Calculated properties

At the LDA level, LaFeS3 (Pm-3m) shows an atomic volume of 18 A^3/atom.

According to PET-MAD-S 1.6 (machine-learned potential), cesium hexafluorosilicate (Fm-3m) (+1% strain applied along the [111] axis) has an atomic volume of 20 A^3/atom. As measured, unstrained Cs2SiF6 (Fm-3m) has a volume of 19.52 Å³/atom (diffraction).

According to r²SCAN, wurtzite CdSe (P63mc) has an atomic volume of 29 A^3/atom. In experiments on CdSe (P63mc), the volume is 28.05 Å³/atom (diffraction).

According to r²SCAN, potassium tantalate (Pm-3m) has an atomic volume of 13 A^3/atom. Experiment gives it a volume of 12.69 Å³/atom (298 K, diffraction).

According to CHGNet 0.3.0 (machine-learned potential), Ti₂GeO₆ (C222) (+2.4% strain applied along the [100] axis) has an atomic volume of 19 A^3/atom.

According to PBE, ReMoO₆ (P4/nmm) (-4.5% (001) biaxial strain) has an atomic volume of 16 A^3/atom.

According to rev-vdW-DF2, water (P4₂nm) (+2.4% strain applied along the [001] axis) has an atomic volume of 6 A^3/atom. When unstrained H2O (R-3) is measured, the volume is 8.45 Å³/atom (diffraction).

At the PBE level, ordered GeS₀.₅Se₀.₅ (R-3m) shows an atomic volume of 21 A^3/atom.

At the PET-OMAD-S (machine-learned potential) level, tungsten diphosphide (P6₃/mmc) shows an atomic volume of 16 A^3/atom. In the lab, WP2 (Cmc21) shows a volume of 14.64 Å³/atom (diffraction).

At the rev-vdW-DF2 level, AlB₃N₄ (Pmm2) shows an atomic volume of 10 A^3/atom.

According to PBEsol, boron arsenide (P6₃/mmc) has an atomic volume of 12 A^3/atom. When BAs (F-43m) is measured, the volume is 13.63 Å³/atom (diffraction).

According to LDA, ordered GeSe₀.₅Te₀.₅ (Pmn2₁) has an atomic volume of 24 A^3/atom.

According to GFN1-xTB (tight binding), Ge₅Si₂C (P3m1) (+0.5% (0001) biaxial strain) has an atomic volume of 21 A^3/atom.

At the PBE level, Pt₂Ge (P6₃/mmc) shows an atomic volume of 16 A^3/atom.

At the optB88-vdW level, cubic perovskite strontium titanate shows an atomic volume of 12 A^3/atom. Experimentally, it has a volume of 11.91 Å³/atom (diffraction).

According to PBE, CoAgAl₂ (P4/mmm) has an atomic volume of 14 A^3/atom.

According to SevenNet-0 (machine-learned potential), Mg₆LaCu (Amm2) (under 1.5 GPa pressure) has an atomic volume of 23 A^3/atom.

At the PBE level, RhCo (R-3m) (+3.6% (11-20) biaxial strain) shows an atomic volume of 14 A^3/atom.

At the PBEsol level, K₃W₄O₁₂ (Im-3m) (under 16 GPa pressure) shows an atomic volume of 12 A^3/atom.

At the PET-OMat-S (machine-learned potential) level, ordered MnS₀.₅Te₀.₅ (Cm) shows an atomic volume of 27 A^3/atom.

At the PET-MAD-S 1.6 (machine-learned potential) level, magnesium germanium nitride (P3m1) (-0.8% (0001) biaxial strain) shows an atomic volume of 12 A^3/atom.

At the LDA level, Ga₂ScB₃As₆ (P3m1) shows an atomic volume of 16 A^3/atom.

At the PET-OMat-S (machine-learned potential) level, A15 Mo3Ga (Pm-3n) (-1.5% uniaxial strain along [001]) shows an atomic volume of 15 A^3/atom. As measured, unstrained Mo3Ga (Pm-3n) has a volume of 15.11 Å³/atom (300 K, diffraction).

At the BLYP level, SrZnAl2As (P3m1) shows an atomic volume of 25 A^3/atom.